Simulation summary

PBEsol predicts that monoclinic K$_{2}$Se$_{5}$ in C2/m, No. 12 (under 1 GPa) has an atomic volume of 26.6 Å³/atom.
LDA gives Au4In3Sn3Sb2 in R3m a calculated energy gap of 0.00 eV.
PBEsol gives cubic ZrRuCoAl in F$\bar{4}$3m, No. 216 a bulk modulus B of 195 GPa.
HSE06 gives monoclinic YScN$_{2}$ in C2/m, No. 12 a calculated minimum direct energy gap of 1.672 eV.
PBEsol gives CuAu-I ordered InGaAs$_{2}$ in P$\bar{4}$m2, No. 115 a bulk modulus B of 61 GPa.
r²SCAN gives KYO2 in P63/mmc (at 10 GPa) a shear modulus (VRH average) of 66.74 GPa, a VRH-averaged elastic modulus E of 171.3 GPa, an elastic stiffness constant C$_{11}$ of 253.2 GPa, an elastic stiffness constant C$_{12}$ of 95.32 GPa and an elastic stiffness constant C$_{13}$ of 74.51 GPa.
r2SCAN+D3(BJ) predicts that trigonal In$_{2}$GaSe$_{2}$S in P3m1, No. 156 (under 0.5 GPa) has a m$_{h}$* (harmonic average over directions) of 0.276 m0.
PBEsol gives NbWMo4 in Cmmm (remark: without LO-TO splitting) a highest optical phonon frequency at Γ of 272 cm^-1.
MACE-MPA-0 (machine-learned potential) predicts that tetragonal Ta$_{3}$Nb$_{3}$In$_{2}$ in I4mm, No. 107 has an elastic stiffness constant C$_{44}$ of 73.61 GPa, a Poisson's ratio ν$_{H}$ in the Hill approximation of 0.336, a speed of sound (longitudinal, polycrystalline) of 4.308 km s⁻¹, a transverse elastic wave velocity in the polycrystal of 2.143 km s⁻¹ and a Debye temperature Θ$_{D}$ from the average sound velocity of 268.3 K.
PET-OMat-S (machine-learned potential) predicts that orthorhombic V$_{5}$Ir in Cmmm, No. 65 (under 8 GPa) has an atomic volume of 13.0 Å³/atom.
PBEsol gives GeTiO3 in P4mm (at 8 GPa) a m$_{h}$* (harmonic average over directions) of 0.527 m0.
r²SCAN gives Sc2IrAgAl4 in Amm2 a maximum distance from Sc to its first-shell neighbors of 3.277 Å.
WC predicts that rock-salt NbC has an atomic volume of 11.0 Å³/atom. In experiments on it, the volume is 11.16 Å³/atom (diffraction).
SevenNet-l3i5 (machine-learned potential) gives rhombohedral CoPd in R$\bar{3}$m, No. 166 (under 3 GPa) an atomic volume of 13.3 Å³/atom.
MACE-MPA-0 (machine-learned potential) gives AgAu2PdIn2 in P3m1 an atomic volume of 18.7 Å³/atom.
LDA gives hexagonal UAs in P6$_{3}$/mmc, No. 194 (starting from the NiAs-type structure) a frequency of the lowest Γ-point optical mode (negative values denote imaginary frequencies) of 94.92 cm^-1.
r2SCAN+D3(BJ) gives trigonal V$_{3}$Se$_{2}$Te$_{4}$ in P3m1, No. 156 (FM ordering) a DOS within ~0.2 eV of E$_{F}$ of 0.213 states/eV per atom, a spin polarisation near the Fermi level of 41.31 % and a largest single-site spin moment (m$_{max}$) of 1.309 μB.
PET-MAD-S 1.6 (machine-learned potential) gives tetragonal Zn$_{4}$Cu$_{3}$ in I4/mmm, No. 139 an elastic stiffness constant C$_{11}$ of 110.4 GPa, an elastic stiffness constant C$_{12}$ of 112.0 GPa, an elastic stiffness constant C$_{13}$ of 100.4 GPa, an elastic stiffness constant C$_{33}$ of 130.7 GPa and an elastic stiffness constant C$_{44}$ of 77.16 GPa.
HLE16 predicts that monoclinic CdZrSi$_{2}$O$_{7}$ in C2, No. 5 (remark: doubtful) has a m$_{h}$* (harmonic average over directions) of 3.658 m0.
HSE06 gives tetragonal Na$_{2}$AlH$_{5}$ in P4/mmm, No. 123 (+2.4% equibiaxial strain in (110)) an atomic volume of 12.4 Å³/atom.
PBEsol gives monoclinic Ta$_{3}$W$_{6}$Mo$_{2}$ in C2/m, No. 12 an atomic volume of 16.1 Å³/atom.
r²SCAN predicts that TaWMo2C4 in P3m1 (at 1.5 GPa) has a calculated energy gap of 0.00 eV.
r²SCAN gives MgCN2 in P63/mmc a conduction-band effective mass of 0.74 m0.
optB88-vdW predicts that orthorhombic RbAsH$_{6}$ in Pmmm, No. 47 (under 2.5 GPa) has a calculated energy gap of 0.00 eV.